Computed values

Task: estimate the r2SCAN+rVV10 result for ferric iodide (FeI3) in P63/mcm, No. 193 (on the lattice of RuI3).
Answer: spin polarisation near the Fermi level -0.42 % and largest spin moment on one atom 3.684 μB

Q: What does r²SCAN give for CeAuGe in P63mc, No. 186?
A: The spin polarisation near the Fermi level is 95.98 % and the largest spin moment on one atom is 0.763 μB.
When CeAuGe (P63mc) is measured, the ordered moment is 1.05 μB (for Ce, 1.5 K, neutron powder diffraction).

Q: What does MS-PBEl give for Sc4ZrFe5 in P4/mmm, No. 123 (at 4 GPa) (remark: doubtful)?
A: The spin polarisation near the Fermi level is -60.76 %.

Q: What does PBEsol+U give for DyCu3B2 in P6/mmm, No. 191?
A: The spin polarisation near the Fermi level is 5.38 % and the largest spin moment on one atom is 5.072 μB.

Task: estimate the PBEsol result for CeRu2As2 in I4/mmm, No. 139.
Answer: spin polarisation near the Fermi level 46.43 % and largest spin moment on one atom 0.327 μB

Q: What does PBEsol give for Ti4Co8Sn3Si in R-3m, No. 166 (remark: doubtful: the average over energy may be far from the value at the Fermi level itself, and can even change the other way)?
A: The spin polarisation near the Fermi level is -7.75 %.

Q: What does PBEsol give for LaCeCu2Si2 in P-6m2, No. 187?
A: The spin polarisation near the Fermi level is 31.30 % and the largest spin moment on one atom is 0.390 μB.

Task: estimate the PBEsol result for Ce2PdPt5Al4 in Cmmm.
Answer: spin polarisation near the Fermi level 51.75 % and largest spin moment on one atom 0.656 μB

Task: estimate the PBEsol result for In2CoSn in P63/mmc.
Answer: spin polarisation near the Fermi level -5.12 %

Task: estimate the HSE06 result for MoSn2S2Se4 in C2/m (remark: doubtful).
Answer: spin polarisation near the Fermi level 88.25 %

Task: estimate the PBEsol result for MgCo2 in Fd-3m, No. 227 (spins parallel).
Answer: spin polarisation near the Fermi level -64.41 % and largest spin moment on one atom 1.456 μB

Q: What does BEEF-vdW give for GaCoF6 in R-3, No. 148?
A: The spin polarisation near the Fermi level is -100 % and the largest spin moment on one atom is 3.125 μB.

Q: What does OFR2 give for cerium fluorosulfide (CeSF) in P4/nmm, No. 129?
A: The spin polarisation near the Fermi level is 96.78 % and the largest spin moment on one atom is 0.887 μB.

Task: estimate the vdW-DF2 result for LiMnIrO6 in P-31m, No. 162.
Answer: spin polarisation near the Fermi level 37.66 % and largest spin moment on one atom 2.196 μB

Task: estimate the PBEsol result for SrEuAu4Sn4 in P4mm, No. 99.
Answer: spin polarisation near the Fermi level 54.82 % and largest spin moment on one atom 6.566 μB

Q: What does LDA give for Cs2KVI6 in Fm-3m?
A: The spin polarisation near the Fermi level is 100 % and the largest spin moment on one atom is 1.853 μB.

Q: What does LDA give for SrAg2IrF8 in P2/m (on the lattice of BaAg2IrF8) (remark: doubtful: the smearing may have much effect on the result)?
A: The spin polarisation near the Fermi level is -5.84 % and the largest spin moment on one atom is 0.139 μB.

Q: What does AM05 give for RuPtCuAl in F-43m, No. 216 (remark: doubtful)?
A: The spin polarisation near the Fermi level is -4.59 % and the largest spin moment on one atom is 0.178 μB.

Task: estimate the HSE06 result for CoPt7 in Fm-3m, No. 225 (+2% biaxial strain in the (001) plane).
Answer: spin polarisation near the Fermi level -15.99 % and largest spin moment on one atom 2.537 μB

Q: What does r²SCAN give for ordered NdIn0.5Ga0.5 in P4/mmm, No. 123?
A: The spin polarisation near the Fermi level is 85.05 % and the largest spin moment on one atom is 3.192 μB.

Q: What does PBEsol give for Cr2NiSn3 in Cmmm, No. 65 (remark: doubtful)?
A: The spin polarisation near the Fermi level is -11.35 %.

Q: What does HSE06 give for TiNi7 in P-6m2, No. 187?
A: The spin polarisation near the Fermi level is -34.71 % and the largest spin moment on one atom is 1.013 μB.

Q: What does r²SCAN give for Rb2KRuF6 in Fm-3m, No. 225?
A: The spin polarisation near the Fermi level is -100 % and the largest spin moment on one atom is 0.832 μB.

Task: estimate the PBEsol result for Li4MnPd5 in P4/mmm, No. 123 (remark: not the ground state).
Answer: spin polarisation near the Fermi level -7.96 %, shear modulus (Hill average) 37.98 GPa, Young's modulus (Hill average) 100.5 GPa, elastic constant C11 121.5 GPa, elastic constant C12 80.08 GPa and elastic constant C13 80.45 GPa